Q: What does HSE06 hybrid DFT give for trigonal Sn2ZrS5Se in No. 156 (using the Sn2PtS5Se cell parameters)?
A: The calculated electronic band gap is 1.23 eV.

Task: estimate the DFT (PBE) result for cubic GeSnO3 in No. 221.
Answer: calculated electronic band gap 1.24 eV

Q: What does HSE03 give for monoclinic HfZr2TiO8 in No. 6?
A: The calculated electronic band gap is 4.71 eV.

Experimentally, Sr2CaWO6 (P21/c) has a band gap of 3.6 eV (powder, diffuse reflectance).
Q: What does PBE0@PBE give for monoclinic Sr2CaWO6 in No. 14?
A: The calculated electronic band gap is 5.69 eV.